## Ba₆PdAu₂Ag (R3), neutral Pd-on-Au antisite (7-fold site), simulation box of 30 atoms
r2SCAN results
mean radial shift ⟨Δr⟩ of the defect's first neighbours (negative if inward): -0.074 Å
largest atomic shift in the host crystal: 0.090 Å

## SnHgSe₂ (R3m), 2D sheet, 1 ML
SevenNet-l3i5+D3(BJ) (machine-learned potential) results
formation energy: -0.07 eV atom⁻¹

## RhPdZnGa (P4mm), (110) surface, 10.7 Å film
TASK results
DOS within ~0.2 eV of EF: 0.286 states/eV per atom

## InAlS₂Se (Cmc2₁)
SCAN+rVV10 results
me*: 0.30 mₑ

## CaMg₅Se₆ (C2/m), neutral vacant Mg site (site 2 of 3), 36-atom supercell, elemental reference states
r²SCAN+SOC results
remark: doubtful: it includes the strain energy of another functional's geometry
E_f: 4.84 eV

## (010) strontium iron niobate surface (P2₁/c), 11.1-Å-thick slab
r²SCAN+rVV10 results
remark: not the ground state
surface energy: 1.43 J/m^2

## (110) ordered Ba₀.₂₅Sr₀.₇₅S surface (P4/mmm), 6.1-Å-thick slab
PBEsol results
calculated band-gap energy: 2.34 eV

## Ge₇Sb (R3m)
LDA results
maximum phonon frequency at Γ (simulation cell): 174.2 cm⁻¹

## Sb₂STe₂, 2D sheet
PBEsol results
remark: doubtful
IP: 5.22 eV

## cobalt monoboride (Pnma)
HSE06 results
mean atomic volume: 7.4 Å^3/atom
measured: volume = 7.86 Å³/atom (diffraction)

## Ca₂MgO₃ (P3̄m1)
HSE06 results
calculated widest DOS gap near the Fermi level EF: 5.738 eV
calculated energy gap between occupied and unoccupied states: 5.738 eV

## YScSb₂ (R3̄m), Y-site Hf, substitution level 1/7
r2SCAN results
DOS within ~0.4 eV of EF: 0.180 states/eV per atom

## CsGaS₃ (P2₁/c), Ga-site Ge, substitution level 1/8
GW (G0W0@r²SCAN) results
remark: doubtful
calculated widest DOS gap near the Fermi level EF: 1.830 eV
measured: undoped CsGaS3 (P21/c): band gap = 2.78 eV (powder, optical absorption edge)

## LaPdGeP (P4/nmm), neutral vacant La site, 32-atom supercell, elemental reference states
r²SCAN+rVV10 results
E_f: 5.69 eV

## K₂MoO₃S (C2/m), neutral vacant O site (2-fold site), simulation box of 28 atoms
r²SCAN+D3(BJ)-ATM results
remark: doubtful
calculated widest DOS gap near the Fermi level EF: 1.657 eV

## (100) BaAg₂Bi₂ surface (P4/nmm), 4.9-Å-thick slab
r2SCAN results
vacuum work function: 3.39 eV

## SnSb₂Te₄ (R3̄m), Sn-site Se, substitution level 1/4
r²SCAN+rVV10 results
cell length a: 4.330 Å
c lattice constant: 41.46 Å
mean dopant-site bond length (CN = 6): 3.124 Å
volume change per atom: -1.934 %

## HfTiCu3 (P4/nmm)
LDA results
DOS within ~0.2 eV of EF: 0.530 states/eV per atom

## AlPSiS (P3m1)
r²SCAN+D3(BJ)-ATM results
formation energy: -0.62 eV atom⁻¹

## MnFe₂Ni₂ (P4/mmm)
HSE06 results
calculated band-gap energy: 0.00 eV

## (111) Pd₆Zn₂B surface (Fm3̄m), 9.1-Å-thick slab
HSE06 results
remark: doubtful: it includes the strain energy of another functional's geometry
surface energy: 1.29 J/m^2

## Ni₃AlAg₂Cu₉ (Cm)
PBEsol results
calculated band-gap energy: 0.00 eV

## IrCo₂NiAl₄ (R3̄m)
PBEsol+DMFT results
largest lasting magnetic moment of any d shell in the paramagnetic regime: 0.347 μ_B
largest instantaneous d-shell moment m_inst: 1.351 μ_B

## Rb₂ZrBr₆ (I4/m), neutral vacant Br site (5-fold site), simulation box of 36 atoms
r2SCAN results
M_tot per cell: 1 μ_B
maximum local spin moment: 0.341 μ_B

## (010) AgOF surface (C2/m), 7.2-Å-thick slab
HSE06 results
remark: doubtful
CBM depth below vacuum: 5.28 eV

## (010) SrMgAu surface (Pnma), 6.7-Å-thick slab
BEEF-vdW results
vacuum work function: 3.25 eV

## Ca₂MgPd₄Sb₃ (P4̄m2), Ca-site Sr, substitution level 1/8
SG4 results
remark: doubtful: it includes the strain energy of another functional's geometry
ΔE_sub: -0.15 eV

## (112̄0) SrPd₂In surface (R3̄m), 11.5-Å-thick slab
PBEsol results
surface energy: 1.02 J/m^2

## RuPt4Pd (P4/mmm), neutral Pd-on-Ru antisite, 54-atom cell, from the pure elements
r2SCAN results
E_f: 0.14 eV

## Y4TeSSe4 (Cm)
HSE06 results
formation energy: -2.12 eV atom⁻¹

## Zr2RuGe2 (P4/mbm), (100) surface, 16.1 Å film
HSE06 results
remark: doubtful: it includes the strain energy of another functional's geometry
surface energy: 2.16 J/m^2

## NaBe₄As₃ (R3̄m), neutral O in an interstitial position, 32-atom supercell, elemental reference states
r2SCAN results
E_f: -2.26 eV